Calculated properties

According to GGA-PBEsol, WAs2 in C2/m (+2.4% biaxial strain in the (100) plane) has a volume of 17 Å³/atom.

According to r²SCAN, hexagonal LiO (uniaxial [1-100] strain of -0.75%) has a volume of 8 Å³/atom. Measurements on unstrained LiO (P63/mmc) find a volume of 8.47 Å³/atom (diffraction).

According to SevenNet-0 (machine-learned potential), BeCd₃Te₄ in P-4m2 has a volume of 32 Å³/atom.

According to r²SCAN, Zr3Pt2NiGe3 in P3m1 (-1% biaxial strain in the (11-20) plane) has a volume of 18 Å³/atom.